With r²SCAN, we obtain for Sc2AgGa3 intermetallic in P3m1 (same cell size and shape as Sc2CuGa3) (remark: without LO-TO splitting) a highest phonon wavenumber at q = 0 (without LO–TO splitting) of 267 cm^-1.
With PBEsol, we obtain for Ti2Rh intermetallic in I4/mmm a ρ0λ within the basal plane of 12.46 10⁻¹⁶ Ω m² and a ρλ along the c-axis of 20.43 10⁻¹⁶ Ω m².
Calculations on monoclinic Ba2BiTaO6 with LDA yield an average high-frequency dielectric constant of 5.653 and a directionally averaged long-wavelength refractive index of 2.378.
With r²SCAN, we obtain for InAl2P2As in I-4m2 (-3.6% uniaxial strain along [110]) an average volume per atom of 23 Å3/atom.
Calculations on PbSnTeSe in P21/m with rVV10 yield a calculated minimum direct energy gap of 0.224 eV.
With rVV10, we obtain for vanadium fluoride (VF5) in P4/n (under 6 GPa) an average volume per atom of 11 Å3/atom. Measurements on VF5 (Pnma) at ambient pressure find a volume of 14.16 Å³/atom (diffraction).
With HSE12, we obtain for IrPd intermetallic in P-6m2 a calculated band gap Eg of 0.0 eV.
Calculations on potassium gold selenide (K3AuSe2) in R-3c with PBEsol (remark: without LO-TO splitting) yield a highest phonon wavenumber at q = 0 (without LO–TO splitting) of 241 cm^-1.